UAs (space group P63/mmc), started as wurtzite by MACE-MPA-0 (machine-learned potential) → atomic volume 30 Å3/atom; vs experiment: UAs (Fm-3m): volume 23.96 Å³/atom (diffraction)
Ni2PtMn (space group Pmmm) by MACE-MPA-0 (machine-learned potential) → atomic volume 13 Å3/atom
NiAs-type NbS (space group P63/mmc) by GGA-PBEsol → atomic volume 15 Å3/atom; vs experiment: volume 15.42 Å³/atom (diffraction)
Ba3CaO4 (space group Cmmm) by MACE-MPA-0 (machine-learned potential) → atomic volume 20 Å3/atom
tin dioxide (space group Fd3̄m, cubic) by SevenNet-l3i5 (machine-learned potential) → atomic volume 15 Å3/atom; vs experiment: SnO2 (P42/mnm): volume 11.92 Å³/atom (diffraction)
Ca₂H₃Br (space group P3̄m1, trigonal), +0.8% [0001] uniaxial strain by r²SCAN → atomic volume 15 Å3/atom
tetragonal CHN, P = 1 GPa by r²SCAN+D4 → atomic volume 12 Å3/atom
Mg₂RhCuO₆ (space group R3, rhombohedral), +2% [112̄0] uniaxial strain by r²SCAN → atomic volume 10 Å3/atom
W4Ni (space group I4/m), -1% biaxial strain in the (001) plane by GGA-PBEsol → atomic volume 15 Å3/atom
Ca₆SO₂I₆ (space group P3̄1m, trigonal) by r²SCAN+D3(BJ)-ATM → atomic volume 29 Å3/atom
AsAl₃N₂P₂ (space group P3m1, trigonal) by r²SCAN → atomic volume 16 Å3/atom
Lu₃IrO (space group R3̄c, rhombohedral) by r²SCAN → atomic volume 19 Å3/atom
CaCu5-type lanthanum pentanickel (space group P6/mmm, hexagonal) by LDA (remark: doubtful) → atomic volume 13 Å3/atom; vs experiment: volume 14.42 Å³/atom (diffraction)
Ga₂TaSbO₈ (space group Cmmm, orthorhombic) by MACE-MPA-0 (machine-learned potential) → atomic volume 11 Å3/atom
LaTlTe₂ (space group R3̄m, rhombohedral) by MACE-MPA-0 (machine-learned potential) → atomic volume 39 Å3/atom
LiTaI₆ (space group C2/m, monoclinic) by PET-OMat-S+D3(BJ) (machine-learned potential) → atomic volume 35 Å3/atom
YBrClI (space group P1̄, triclinic), -1% [010] uniaxial strain by rVV10 → atomic volume 31 Å3/atom
tin(II) bromide (space group P3̄m1, trigonal) by rev-vdW-DF2 → atomic volume 34 Å3/atom
CoPtCu5 (space group Cm) by EAM (force field) → atomic volume 12 Å3/atom
TaW3S8 (space group Imm2), at 3 GPa by GFN1-xTB (tight binding) → atomic volume 16 Å3/atom
Cd₄MgPbSe₄Te₂ (space group Pmm2, orthorhombic), P = 3 GPa by r²SCAN → atomic volume 30 Å3/atom
lead dioxide (space group I4₁/amd, tetragonal) by WC → atomic volume 17 Å3/atom; vs experiment: PbO2 (P42/mnm): volume 13.88 Å³/atom (diffraction)
NpNi₂Ge₂ (space group I4/mmm, tetragonal) by PET-OMat-S (machine-learned potential) → atomic volume 16 Å3/atom
MgGa₂SSe₃ (space group P1, triclinic) by PET-OMat-S+D3(BJ) (machine-learned potential) → atomic volume 24 Å3/atom